Computed values

[DFT-PBEsol] rhombohedral LiInS₂ (R3̄m, rhombohedral): orientationally averaged refractive index in the long-wavelength limit = 2.620 [measured: LiInS2 (Pna21): refractive index = 2.1508 (single crystal, at 1400 nm, middle principal value, as-grown)]
[DFT-PBEsol] Ta2Ge (I4/mmm): DOS within ~0.2 eV of EF = 0.482 states/eV per atom, average band velocity magnitude at EF = 5.368 10⁵ m/s, direction-averaged ωp = 4.994 eV, ħω_p,ab = 4.598 eV, bare c-axis plasma frequency ωp,c = 5.705 eV, direction-averaged resistivity scaling figure of merit (ρ0λ) = 12.11 10⁻¹⁶ Ω m²
[vdW-DF-cx] Mg2V3O8 (P63mc), on the lattice of Mg2Mo3O8 (remark: doubtful: the cells may differ in a second way, such as a distortion that only some of them made, so their differences needn't come from the stated change): calculated VBM–CBM gap = 0.32 eV
[DFT-r2SCAN] rhombohedral CuCNTe (R3m, rhombohedral) (remark: doubtful: two programs disagree under PBEsol): orientation-averaged phonon thermal conductivity at room temperature = 3.739 W/(m K), 300 K lattice thermal conductivity (LTC) transverse to the c axis = 2.946 W/(m K), lattice thermal conductivity in the c direction at room temperature = 5.327 W/(m K), direction-averaged lattice contribution to the thermal conductivity at room temperature with every element isotopically pure = 3.761 W/(m K)
[DFT (LDA)] Si13C (I-4m2): DOS within ~0.4 eV of EF = 0.058 states/eV per atom
[DFT-PBEsol] tetragonal BaCaSr₄In₂O₂ (I4/mmm, tetragonal): DOS within ~0.4 eV of EF = 0.643 states/eV per atom, modulus of rigidity (Hill average) = 23.79 GPa, Hill Young's modulus EH = 60.10 GPa, maximum zone-centre phonon frequency ω_max of the modelled cell = 302.2 cm⁻¹, Hill-averaged Poisson ratio = 0.263, longitudinal wave velocity of the polycrystalline aggregate = 3.906 km s⁻¹
[DD-RSH-CAM] scheelite-type ScVO₄, -2% biaxial strain in the (110) plane: calculated VBM–CBM gap = 4.75 eV [measured: unstrained ScVO4 (I41/amd): optical gap = 3.49 eV (77 K, lowest band of the luminescence excitation spectrum)]
[PET-OMat-S+D3(BJ) (machine-learned potential)] trigonal ScCuSSe (P3m1, trigonal): cell volume per atom = 19.2 Å³/atom
[HSEsol+SOC] rutile WO₂ (P4₂/mnm, tetragonal), +0.5% biaxial strain in the (100) plane: DOS within ~0.2 eV of EF = 0.171 states/eV per atom
[DFT-PBEsol] rhombohedral In₃Al₂P₂As₃ (R3m, rhombohedral): lowest zone-center optical phonon frequency (negative if imaginary) = 34.62 cm⁻¹
[optB88-vdW] Cu3SbS4 (P-43m): lowest zone-center optical phonon frequency (negative if imaginary) = 74.55 cm⁻¹
[EAM (force field)] tetragonal TaMo₈ (I4/mmm, tetragonal): elastic stiffness coefficient c44 = 110.6 GPa, Hill-averaged Poisson ratio = 0.302, longitudinal wave velocity of the polycrystalline aggregate = 6.091 km s⁻¹, aggregate shear-wave velocity VS = 3.243 km s⁻¹, elastic-constant Debye temperature TD = 429.6 K